First-principles data

TPSS gives MoZr₄HfSi₄ (space group P4/m, #83) (remark: doubtful: it includes the strain energy of another functional's geometry) a ΔEf of -0.9 eV/atom.
PBEsol predicts that Cr₂P (space group Fm3̄m, #225) has a VRH Poisson's ratio of 0.379, a longitudinal sound velocity vl (polycrystalline) of 6.236 km s⁻¹, a transverse wave speed cT in a polycrystalline solid of 2.756 km s⁻¹ and a Debye temperature ΘD from the average sound velocity of 393.8 K.
MVS gives Au₂Cu₃Pd₃ (space group Cmmm, #65) a density of states within about 0.2 eV of the Fermi energy of 0.364 states/eV per atom.
r2SCAN0 predicts that CdCu₂SiTe₄ (space group Ama2, #40) (+4.5% shear, axes [100] and [010]) has a calculated band-gap energy of 2.0 eV.
In the lab, CS2 (Cmce) at ambient pressure shows a highest zone-centre phonon of 1530 cm⁻¹ (ATR infrared). rVV10 predicts that CS₂ (space group P4₂/mnm, #136) (under 1 GPa pressure) (remark: without LO-TO splitting) has an ω_max(Γ) of 1478 cm^-1.
r2SCAN0 predicts that Cu4Hf2Te5S (space group Cm) has a calculated band-gap energy of 1.6 eV.
r2SCAN predicts that WTi2 (space group P-1) has a density of states within about 0.2 eV of the Fermi energy of 1.200 states/eV per atom.
PBEsol gives GaCrMoC (space group P3̄m1, #164) a bulk modulus B0 of 197 GPa.
r2SCAN gives CrTa₁₁ (space group Cmmm, #65) ((001)-plane biaxial strain: +2.4%, cell clamped out of plane) a mean distance to the closest neighbouring atom of 2.830 Å, a distance from chromium to the closest atom in its first coordination shell of 2.780 Å and a d_max from Cr to its first coordination shell of 2.843 Å.
r2SCAN predicts that SrCuO2 (space group Cmcm) (+2% uniaxial strain along [010]) has a magnetization M of 0.2 μB/atom.
HSE06 gives MoTaSSe₃ (space group P3m1, #156) a calculated band-gap energy of 0.0 eV.
r2SCAN+D3(BJ) gives C5H11NO5 (space group Cc) (at 4 GPa) a calculated minimum direct band gap of 5.346 eV.